DFT results

Compound	Symmetry	Functional	Cell volume per atom [A^3/atom]	expt.
MnPdGe	#62	r2SCAN meta-GGA	15.4	MnPdGe (P-62m): volume 15.17 Å³/atom (diffraction)
FeCrTeO6	#113	r2SCAN+U	10.6	-
Sr2NiFeO6	#139	r2SCAN meta-GGA	11.0	-
LiCuMgS2	#156	r2SCANh	15.5	-
Cs2Bi2MnS5	#62	r2SCAN+rVV10	29.8	-
KCuTi2Se4	#166	r2SCAN meta-GGA	20.9	-
Lu3AuO	#221	r2SCAN meta-GGA	19.0	-
Ni2Al2Si	#156	DFT (PBEsol)	12.9	-
Fr2TaOF5	#107	r2SCAN+rVV10	22.0	-
ScBr3	R-3c	r2SCAN+rVV10	28.2	-
Nb6Co16Si7 G phase	-	r2SCAN meta-GGA	12.0	-
Cs2CoO3	#187	r2SCAN+U	30.1	-
TaRuSi	#46	r2SCAN meta-GGA	14.5	-
Sr9FeO10	#8	r2SCAN+U	17.0	-
LuWN3	#33	r2SCAN+rVV10	11.6	-
FeVF4	#65	r2SCAN+U	12.3	-
orthorhombic SnS	#62	r2SCAN+rVV10	24.6	volume 24.54 Å³/atom (diffraction)
SrCaPb	#62	DFT (PBE)	36.4	volume 35.84 Å³/atom (diffraction)
NaNb3O8	#49	r2SCAN meta-GGA	10.8	NaNb3O8 (Pmmn): volume 14.05 Å³/atom (diffraction)
K2Ni2Br3Cl3	#194	r2SCAN+rVV10	25.0	-
Ba3AlO4Cl	#140	r2SCAN meta-GGA	18.9	-
C3H3S2Br	Cmcm	r2SCAN+D4	17.2	-
UCoSi	#62	r2SCAN meta-GGA	16.5	-
Dy3CdC	Pm-3m	r2SCAN+rVV10	23.5	-